{"formula": "ScAl2", "sg": "Fd-3m", "case": "on the lattice of ScCo2", "xc": "DFT (PBE)", "average nearest-neighbor distance [Å]": 2.576, "average of the 6 shortest interatomic distances from the Al site [Å]": 2.436}
{"formula": "MgCd2SSe2", "sg": "Imm2", "case": "-1.2% biaxial strain in the (001) plane", "xc": "DFT-LDA", "remark": "doubtful; without LO-TO splitting", "highest optical phonon frequency at Γ [cm^-1]": 357}
{"formula": "Mg2CdZnS4", "sg": "I-42m", "xc": "DFT (PBEsol)", "remark": "doubtful: it includes the strain energy of another functional's geometry", "formation energy per atom [eV atom⁻¹]": -1.1}
{"formula": "Ag3Cu3Sn2", "sg": "Pmm2", "xc": "PET-OMat-S (machine-learned potential)", "remark": "without LO-TO splitting", "highest optical phonon frequency at Γ [cm^-1]": 176}
{"formula": "Cu2InAlO4", "sg": "P-6m2", "case": "at 2 GPa", "xc": "DFT (PBEsol)", "remark": "doubtful: the differences between the cells may be largely numerical noise or rounding", "electron effective mass m* [m_0]": 0.63}
{"formula": "AuCr2RuO4", "sg": "C2/m", "xc": "DFT (PBE)", "remark": "not the ground state", "total magnetic moment per atom [Bohr magnetons per atom]": 0.9}
{"formula": "BaSnHf2O6", "sg": "Pmm2", "case": "+0.8% biaxial strain in the (001) plane", "xc": "r2SCAN meta-GGA", "electron effective mass m* [m_0]": 0.90}
{"formula": "Hf2Au", "sg": "I4/mmm", "case": "+0.75% biaxial strain in the (001) plane", "xc": "DFT (PBEsol)", "out-of-plane strain normal to (001) [%]": -0.993}
{"formula": "InGa3Al2P6", "sg": "P-4m2", "case": "-3% biaxial strain in the (110) plane", "xc": "PBE+D3(BJ)", "calculated band gap [eV]": 1.2}
{"formula": "In3V5O14", "sg": "P31m", "xc": "PBE+U", "cell volume per atom [Å³/atom]": 16}
{"formula": "BaPbTi2O6", "sg": "Amm2", "xc": "DFT (PBEsol)", "ρ_calc [g/cm3]": 7.122, "average nearest-neighbor distance [Å]": 2.031, "a-axis length [Å]": 7.845, "b lattice parameter [Å]": 5.620, "unit-cell edge length c [Å]": 5.672, "average of the 6 shortest interatomic distances from the Ti site [Å]": 1.992}
{"formula": "CoNi2Cu4", "sg": "Imm2", "case": "+2.25% uniaxial strain along [010], other dimensions held", "xc": "DFT (PBE)", "density of states N(E) averaged over approximately EF ± 0.2 eV [states/eV per atom]": 1.052, "degree of spin polarisation around EF [%]": -59.49, "maximum local spin moment [μB]": 1.654, "total energy per atom referenced to zero strain [meV per atom]": 3.544, "uniaxial stress σ (positive in tension) [GPa]": 4.494}
{"formula": "NiRu", "sg": "P4/mmm", "case": "on the lattice of NiFe", "xc": "AM05+SOC", "density of states N(E) averaged over approximately EF ± 0.2 eV [states/eV per atom]": 1.165, "maximum local spin moment [μB]": 0.000}
{"formula": "sodium hexafluoroyttrate", "sg": "Fm-3m", "xc": "HSE06 hybrid DFT", "calculated smallest direct gap [eV]": 7.326}
{"formula": "double perovskite Cs2AgAsCl6", "xc": "SevenNet-0 (machine-learned potential)", "frequency of the lowest Γ-point optical mode (negative values denote imaginary frequencies) [cm^-1]": 32.75}
{"formula": "monoclinic ZrO2", "sg": "P21/c", "case": "+1.5% biaxial strain in the (001) plane", "xc": "HSE06@PBE", "calculated smallest direct gap [eV]": 5.556, "expt.": "unstrained ZrO2 (monoclinic, P21/c): smallest direct gap = 5.3 eV (electron energy loss spectroscopy)"}
{"formula": "Ge2S3Te", "sg": "Ima2", "xc": "MACE-MPA-0 (machine-learned potential)", "remark": "without LO-TO splitting", "highest optical phonon frequency at Γ [cm^-1]": 289}
{"formula": "SnMgGe2N4", "sg": "Cm", "xc": "DFT (PBEsol)", "orientationally averaged effective hole mass (harmonic average) [m_0]": 0.808}
{"formula": "Zn4SSe3", "sg": "P4/mmm", "xc": "PET-OMAD-S (machine-learned potential)", "cell volume per atom [Å³/atom]": 18}
{"formula": "InGa2AlP4", "sg": "Cm", "xc": "DFT-LDA", "cell volume per atom [Å³/atom]": 21}
{"formula": "rubidium bromide", "sg": "P6_3/mmc", "xc": "MACE-MPA-0 (machine-learned potential)", "formation energy per atom [eV atom⁻¹]": -1.8, "expt.": "RbBr (Fm-3m): formation enthalpy = -389.2 kJ/mol (298 K)"}
{"formula": "Ta2Se5", "sg": "Cmmm", "xc": "r2SCAN meta-GGA", "cell volume per atom [Å³/atom]": 28}
{"formula": "BaCu3Ga4", "sg": "P4/mmm", "case": "+0.5% biaxial strain in the (001) plane", "xc": "DFT (PBE)", "density of states N(E) averaged over approximately EF ± 0.2 eV [states/eV per atom]": 0.450, "total energy per atom referenced to zero strain [meV per atom]": 0.223, "mean in-plane stress σ∥ (positive = tensile) [GPa]": 0.426}
{"formula": "NbAu7", "sg": "Im-3m", "xc": "r2SCAN meta-GGA", "formation energy per atom [eV atom⁻¹]": 0.2}